Formula	Symmetry	System	Theory	Remark	Result	measured
Na3ClI2	P-3m1	-	DFT-PBE	-	lattice constant a 4.419 Å; lattice constant c 10.84 Å; density ρ 3.246 g/cm^3; average nearest-neighbor distance 3.091 Å; shortest bond length from I to its first coordination sphere 3.208 Å; d_max from I to its first coordination shell 3.210 Å	-
Ga4SSeTe2	P3m1, no. 156	-	HSE06@PBE	-	calculated direct band gap 0.530 eV	-
D022 Ni3V	I4/mmm, no. 139	+1% uniaxial strain along [001]	DFT-r2SCAN	-	density of states within about 0.2 eV of the Fermi energy 0.620 states/eV per atom; mean Fermi velocity ⟨vF⟩ 2.919 10⁵ m/s	-
InTe	P-6m2, no. 187	-	DFT (LDA)	-	cell volume per atom 33.4 Å³ per atom	InTe (Fm-3m): volume 29.22 Å³/atom (diffraction)
Ga3LiNa2S3Se3	P31m, no. 157	P31m order with 33% unlike pairs	DFT-PBE	-	energy per atom referenced to the P31m-ordered phase with 67% unlike pairs -4.277 meV atom⁻¹	-
4H-CSi	-	-2% uniaxial strain along [0001]	GFN1-xTB (tight binding)	-	strain energy 6.165 meV atom⁻¹; σ (uniaxial, tension positive) -8.794 GPa	-
CoPtNi2	C2/m	-	MACE-MPA-0 (machine-learned potential)	-	E_f -0.03 eV/atom	-
HfO8TiV2	Cm, no. 8	+2.4% biaxial strain in the (010) plane	DFT-PBEsol	-	net magnetic moment μ 0.17 μB/atom	-
Bi2O2Se	I4/mmm, no. 139	+3.6% biaxial strain in the (110) plane	DFT-PBEsol	without LO-TO splitting	maximum zone-center phonon frequency (no LO-TO splitting) 450 cm^-1	-
TaVS5	I4mm	on the lattice of TaNbS5	revPBE	-	density of states within about 0.2 eV of the Fermi energy 0.648 states/eV per atom	-
Mg2N4SiSn	I-4, no. 82	+0.8% uniaxial strain along [001]	DFT-PBE	without LO-TO splitting	maximum zone-center phonon frequency (no LO-TO splitting) 748 cm^-1	-
Ag2CoCu	Pmm2, no. 25	+3% biaxial strain in the (001) plane	DFT-PBEsol	-	density of states within about 0.2 eV of the Fermi energy 1.031 states/eV per atom; spin polarization near the Fermi level -71.81 %; largest single-site spin moment (m_max) 1.661 μ_B; strain energy 15.43 meV atom⁻¹; mean in-plane stress σ∥ (positive = tensile) 5.670 GPa	-
Ga2InN4Sc	Pm, no. 6	+4.5% uniaxial strain along [100]	GW (G0W0 from PBE)	-	calculated band gap 1.92 eV	-
Al3Pd3Sc2	P-4m2, no. 115	+2.25% biaxial strain in the (001) plane	DFT-r2SCAN	-	cell volume per atom 16.7 Å³ per atom	-
pyrochlore Hf2O7Y2	-	at 4 GPa	HSE06@PBE	-	calculated direct band gap 4.876 eV	-
AuTh	Cmcm, no. 63	+1.5% biaxial strain in the (001) plane	rVV10+SOC	-	calculated band gap 0.00 eV	-
N2NiPb2	I4/mmm, no. 139	-	DFT-PBE	-	density of states within about 0.2 eV of the Fermi energy 0.736 states/eV per atom	-
CaO6SrZr2	P4/mmm, no. 123	-	DFT-HSE06	-	calculated band gap 4.83 eV	-
CuZnS2	Pmc21	-	PBE+D3	-	density of states within about 0.2 eV of the Fermi energy 0.667 states/eV per atom	-
Mn2O4Si	Fd-3m, no. 227	-	PET-OMat-S (machine-learned potential)	not the ground state	lowest q = 0 optical phonon frequency ν_opt (minus sign if imaginary) 103.1 cm^-1	-
CdMnSSe	R3m, no. 160	+2% biaxial strain in the (0001) plane	PBE+rVV10L	-	density of states within about 0.4 eV of the Fermi energy 0.121 states/eV per atom; largest single-site spin moment (m_max) 4.227 μ_B	-
fluorite CdF2	Fm-3m, no. 225	-	DFT-PBE	without LO-TO splitting	maximum zone-center phonon frequency (no LO-TO splitting) 285 cm^-1	highest zone-centre phonon 315 cm⁻¹ (300 K, Raman scattering)
In2AlP2As	Cm	+2% uniaxial strain along [010]	PBE0	-	calculated band gap 2.44 eV	-
wurtzite AlAs	P63mc, no. 186	-	HSE06@PBE	-	calculated band gap 2.36 eV	AlAs (F-43m): band gap 2.16 eV (approximate)